First-principles data

At the PBEsol level, SnGe5N8 (R-3m) (-0.8% biaxial strain in the (11-20) plane) shows a volume of 10.4 Å³/atom.
At the PBEsol level, MoSi<sub>2</sub>C<sub>3</sub> (P3m1) shows a DOS near E<sub>F</sub> (about ±0.4 eV) of 0.270 states/eV per atom.
According to PBEsol, HgMgSe2 (P3m1) has an E<sub>f</sub> of -0.69 eV atom⁻¹.
According to HSE06@PBE, Pb<sub>2</sub>AlNbO<sub>6</sub> (Pmm2) (-1.5% isotropic strain within the (001) plane) has a calculated band gap E<sub>g</sub> of 3.06 eV.
According to rigid-ion Morse (force field), CaSnO3 (R3m) (at 16 GPa) (remark: doubtful) has a volume of 11.9 Å³/atom. In the lab, CaSnO3 (Pm-3m) at ambient pressure shows a volume of 10.97 Å³/atom (diffraction).
According to GFN1-xTB (tight binding), InGa<sub>6</sub>AlN<sub>8</sub> (Pm) (+1% biaxial strain parallel to (010), zero out-of-plane strain) has an energy difference ΔE with respect to the unstrained lattice of 1.859 meV atom⁻¹ and a mean biaxial stress (tension positive) of 2.188 GPa.
At the Stillinger-Weber (force field) level, Cd<sub>2</sub>SeTe (P3m1) shows a volume of 30.7 Å³/atom.
According to PBE, TiTaRuCu (F-43m) (at 6 GPa) has a DOS near E<sub>F</sub> (about ±0.2 eV) of 0.776 states/eV per atom and a mean Fermi speed of 2.684 10⁵ m/s.
According to PBE, Pb<sub>2</sub>SnTiO<sub>6</sub> (P4/mmm) (6 GPa) (remark: doubtful) has an electron band mass of 0.69 m0.
At the PBE level, Ba<sub>2</sub>ZrSnO<sub>6</sub> (P4/mmm) (remark: doubtful: it includes the strain energy of another functional's geometry) shows an E<sub>f</sub> of -2.73 eV atom⁻¹.
At the PBEsol level, ZrHfO<sub>4</sub> (P4/mmm) (5 GPa) (remark: without LO-TO splitting) shows a highest-frequency Γ mode without LO–TO splitting of 700 cm⁻¹.
At the PBE level, PbSiGe<sub>2</sub> (Pmm2) (+1.6% axial strain along [100] at fixed cross-section) shows a DOS near E<sub>F</sub> (about ±0.2 eV) of 0.095 states/eV per atom, an energy difference ΔE with respect to the unstrained lattice of 1.943 meV atom⁻¹ and a uniaxial stress σ (positive in tension) of 1.377 GPa.